1. Y2Sc2GaN5 [I4/mmm], on the lattice of Y2Sc2InN5: PBE calculated band-gap energy 0.3 eV
2. NbMoS₃Se [P3m1, No. 156], uniaxially strained by +1% along [11̄00], zero transverse strain: GFN1-xTB (tight binding) DOS within ~0.2 eV of E_F 0.792 states/eV per atom, elastic strain energy 0.759 meV per atom, uniaxial stress (tension positive) 1.239 GPa
3. LiCa₂ReO₆ [Fm3̄m, No. 225]: PBEsol ρ 5.526 g cm⁻³, mean nearest-neighbour distance 2.037 Å, a 7.628 Å, average of the 12 shortest interatomic distances from the Ca site 2.697 Å
4. LuPtCu₄ [F4̄3m, No. 216]: PET-OMat-S (machine-learned potential) E_f -0.4 eV/atom
5. LuGaSb [Imma, No. 74]: PBE DOS within ~0.2 eV of E_F 0.433 states/eV per atom
6. TaMoS₄ [P6̄m2, No. 187], (0001) in-plane biaxial strain of +1%: optB88-vdW (remark: without LO-TO splitting) ω_max(Γ) 427 cm-1
7. Sr₂SeSO₂ [Pm, No. 6]: vdW-DF-C09 (remark: doubtful: it includes the strain energy of another functional's geometry) energy relative to the R3m ordering -29.76 meV per atom
8. wurtzite gallium nitride, uniaxially strained by +1.5% along [112̄0], zero transverse strain: PBEsol elastic strain energy 2.714 meV per atom, uniaxial stress (tension positive) 4.991 GPa
9. PbSiSb2 [R3m]: LDA elastic stiffness c11 35.41 GPa, elastic stiffness c12 0.53 GPa, elastic stiffness c13 2.76 GPa, elastic stiffness c33 31.32 GPa, elastic stiffness c44 -5.62 GPa
10. Cu₃Ni₂ [P4/mmm, No. 123]: PBE (remark: doubtful) E_f 0.0 eV/atom
11. Ir₂Co₃Ni [C2/m, No. 12], uniaxial strain ∥ [001]: -1.2%: PBEsol mean atomic volume 12 A^3/atom
12. PdCoGeSi [Pm, No. 6]: PET-OMat-S (machine-learned potential) polycrystalline shear modulus in the Voigt-Reuss-Hill approximation 64.61 GPa, Hill Young's modulus E_H 169.9 GPa
13. hexagonal Ge2Sb2Te5 [P-3m1], +0.5% uniaxial strain along [1-100]: rev-vdW-DF2 a 4.291 Å, c lattice constant 17.11 Å, ρ 6.269 g cm⁻³, mean nearest-neighbour distance 3.002 Å, shortest Te–X distance (X in the first shell) 2.988 Å, distance from tellurium to the furthest atom in its first coordination sphere 3.195 Å; vs measured: unstrained Ge2Sb2Te5 (hexagonal, P-3m1): a = 4.216, c = 17.174 Å; unstrained Ge2Sb2Te5 (trigonal, P-3m1): density 6.441 g/cm³ (X-ray density)
14. ordered NiPdSi₁.₅Ge₀.₅ [Pm, No. 6]: PET-OMat-S (machine-learned potential) polycrystalline shear modulus in the Voigt-Reuss-Hill approximation 51.80 GPa, Hill Young's modulus E_H 138.5 GPa, Poisson's ratio (Voigt–Reuss–Hill average) 0.337, polycrystalline P-wave velocity 5.413 km/s, transverse acoustic velocity v_T in polycrystalline form 2.683 km/s, Debye temperature (elastic) 371.5 K
15. ordered TiW₀.₅Mo₀.₅C₂ [C2/m, No. 12], (001) in-plane biaxial strain of +3%: PET-MAD-S 1.6 (machine-learned potential) elastic strain energy 28.42 meV per atom, mean in-plane stress (negative in compression) 14.43 GPa
16. PdMg₂Zn [P4/mmm, No. 123]: PBEsol ρ 5.685 g cm⁻³, mean nearest-neighbour distance 2.758 Å, a 4.389 Å, c lattice constant 3.343 Å, average of the 12 shortest interatomic distances from the Mg site 2.873 Å
17. ZrRuN₂ [R3̄m, No. 166]: SevenNet-l3i5 (machine-learned potential) mean atomic volume 11 A^3/atom
18. wurtzite aluminum arsenide [P6₃mc, No. 186]: LDA mean atomic volume 22 A^3/atom; vs measured: AlAs (F-43m): volume 22.67 Å³/atom (diffraction)
19. ordered Ta₀.₂₅Nb₀.₇₅Co₃ [Pmm2, No. 25]: SevenNet-0 (machine-learned potential) K_0 200 GPa
20. ordered Ba₀.₅Sr₀.₅Sb₂O₆ [P2/m, No. 10], uniaxial strain ∥ [100]: +0.75%: MACE-MPA-0 (machine-learned potential) mean atomic volume 16 A^3/atom
21. Li2Co3F8 [R-3m]: rev-vdW-DF2 a 5.904 Å, c lattice constant 14.89 Å, ρ 3.797 g cm⁻³, mean nearest-neighbour distance 2.004 Å, shortest Co–X distance (X in the first shell) 2.033 Å, distance from cobalt to the furthest atom in its first coordination sphere 2.037 Å
22. Ni₄In₇Sb [R3m, No. 160], (0001) in-plane biaxial strain of +2.4%: LDA mean atomic volume 19 A^3/atom
23. ordered Y₃Sc₀.₅Ga₀.₅N₄ [C2/m, No. 12], uniaxial strain ∥ [001]: +0.5%: PBE a 22.09 Å, b-axis lattice constant 3.376 Å, c lattice constant 5.960 Å, ρ 5.713 g cm⁻³, mean nearest-neighbour distance 2.358 Å, shortest Y–X distance (X in the first shell) 2.371 Å
24. ZrReS₂Te₂ [P6̄m2, No. 187], pressurized to 0.5 GPa: rev-vdW-DF2 DOS within ~0.2 eV of E_F 0.955 states/eV per atom